Simulation summary

Task: estimate the PBE result for the (001) surface of rock-salt TiC (Fm-3m) (10.7 Å film).
Answer: E_vac − E_F 4.60 eV
In the lab, the (001) surface of TiC (Fm-3m) shows a work function of 3.8 eV ((001) face, experiment quoted from Oshima et al.).

Task: estimate the PBE0@PBE result for the β-silicon nitride (0001) surface (5.8 Å film).
Answer: CBM depth below vacuum 2.98 eV
In the lab, Si3N4 (amorphous) shows an electron affinity of 2.1 eV.